Formula & Space group & Case & Method & Result & measured \\
\hline
MgGaO(PO4) & #12 & - & DFT-r2SCAN & rigidity modulus 54 GPa; elastic modulus (E) 135 GPa & - \\
CaMnO2 & P42/mmc & - & r²SCAN+U & theoretical density 4.28 g/cm3; decomposition energy (negative if stable) 19 meV per atom & - \\
NaNb2S4 & #156 & - & r²SCAN+rVV10 & formation energy -1.34 eV atom⁻¹ & - \\
pyrite-type MgTe2 & Pa-3 & start: r²SCAN & GW (G₀W₀@r²SCAN) & calculated band gap 2.21 eV & - \\
LiClO4·H2O & #1 & - & r²SCAN+rVV10 & formation energy -0.81 eV atom⁻¹ & LiClO4(H2O) (phase not stated): formation enthalpy = -697.1 kJ/mol (298 K) \\
hexagonal SmPO4 & - & - & DFT-r2SCAN & formation energy -3.24 eV atom⁻¹ & SmPO4 (monazite, P21/c): formation enthalpy = -1966 kJ/mol (powder, 298.15 K, high temperature drop solution calorimetry) \\
Sr3P2S8 & P-3 & - & DFT-r2SCAN & theoretical density 3.09 g/cm3; decomposition energy (negative if stable) 59 meV per atom; cohesion energy 4.12 eV atom⁻¹ & - \\
Cs2SrF4 & #139 & - & DFT-HSE06 & calculated minimum direct energy gap 7.65 eV; theoretical density 4.18 g/cm3 & - \\
Cs5CuSb2 & R-3m & - & DFT-r2SCAN & mean atomic volume 44.8 Å3/atom & - \\
MnTcI6 & #146 & - & r²SCAN+U+rVV10 & mean atomic volume 35.7 Å3/atom & - \\
Li2B2S5 & #42 & - & DFT-r2SCAN & formation energy -0.82 eV atom⁻¹ & - \\
RbAlF4 & #189 & - & r²SCAN+rVV10 & bulk modulus B_0 44 GPa & - \\